Calculated properties

In experiments on unstrained Li2WO4 (C2/c), the volume is 10.36 Å³/atom (diffraction). When Li2WO4 (dilithium tungstate) [Fd-3m, cubic] (ε_biax = +2.4% in the (001) plane) is calculated with SevenNet-l3i5 (machine-learned potential), the average volume per atom is 11.6 Å³/atom. We ran PET-OMat-S (machine-learned potential) on Ba1 Hg1 [Pm-3m, cubic] and found that its average volume per atom is 37.7 Å³/atom. When SnMo3Se2Te6 [Imm2] is calculated with rVV10, the heat of formation is -0.15 eV per atom. When Ag3 As1 O3 [R3c, rhombohedral] (ε_biax = +2% in the (0001) plane) is calculated with DFT-PBEsol, the average electron effective mass is 1.57 mₑ. We ran BLYP on K2Na2OI2 [I4/mmm] (+1.8% shear strain between [100] and [001]) and found that its theoretical Eg is 1.57 eV. When Ag1 Sn3 [Pm-3m, cubic] is calculated with PET-MAD-S 1.6 (machine-learned potential), the heat of formation is 0.22 eV per atom. We ran AM05 on As1 Mo1 Si1 [P4/nmm, tetragonal] and found that its DOS within ~0.2 eV of EF is 0.571 states/eV per atom, its polycrystalline shear modulus in the Voigt-Reuss-Hill approximation is 91.12 GPa, its aggregate Young's modulus Y (VRH) is 233.1 GPa, its C11 is 249.5 GPa, its C12 is 154.3 GPa and its C13 is 118.2 GPa. When SiC [P3m1] (-1.5% biaxial strain in the (0001) plane) is calculated with EDIP (force field), the elastic strain energy is 7.609 meV/atom and the average in-plane stress (tensile positive) is -7.974 GPa. When CoNi3Sn4 [P2/m] is calculated with DFT-PBEsol, the DOS within ~0.2 eV of EF is 0.561 states/eV per atom. Experiment gives unstrained WO3 (P4/nmm) a volume of 13.83 Å³/atom (diffraction). We ran PET-OMat-S (machine-learned potential) on WO3 [P4/nmm] (-0.75% biaxial strain in the (001) plane) and found that its average volume per atom is 14.2 Å³/atom. Experiment gives BeO (P63mc) a formation enthalpy of -609.4 kJ/mol (298 K). We ran DFT-PBE on BeO (beryllium monoxide) [F-43m, cubic] and found that its heat of formation is -2.73 eV per atom. When AuZn3 [Pm-3m] is calculated with DFT-PBE (remark: doubtful), the DOS within ~0.2 eV of EF is 0.270 states/eV per atom.